Simulation summary

Calculations on LaCu2 [P6/mmm] with optB88-vdW (remark: without LO-TO splitting) yield a highest optical phonon frequency at Γ of 191 cm-1.
Calculations on HfZrC₂ [R3̄m] with DFT-r2SCAN (remark: without LO-TO splitting) yield a highest optical phonon frequency at Γ of 688 cm-1.
In experiments on ZrC (Fm-3m), the zone-centre TO phonon is 13 THz (zone-centre optical mode, TO and LO not distinguished). With DFT-PBE, we obtain for rock-salt ZrC (remark: without LO-TO splitting) a highest optical phonon frequency at Γ of 418 cm-1.
Calculations on L1₁-ordered PtCu with DFT-PBE (remark: without LO-TO splitting) yield a highest optical phonon frequency at Γ of 242 cm-1.
As measured, NbP (I41md) at ambient pressure has a highest zone-centre phonon of 391 cm⁻¹ (single crystal, Raman at room temperature). With PET-OMAD-S (machine-learned potential), we obtain for NbP [I41md] (at 6 GPa) (remark: without LO-TO splitting) a highest optical phonon frequency at Γ of 398 cm-1.
With PET-OMAD-S (machine-learned potential), we obtain for HfPd₂Si₂ [I4/mmm] (remark: without LO-TO splitting) a highest optical phonon frequency at Γ of 567 cm-1.
Calculations on TaWGe4 [P4/mmm] with PET-MAD-S 1.6 (machine-learned potential) (remark: without LO-TO splitting) yield a highest optical phonon frequency at Γ of 246 cm-1.
Calculations on AlB2P2As [I-4m2] with DFT-PBEsol (remark: without LO-TO splitting) yield a highest optical phonon frequency at Γ of 694 cm-1.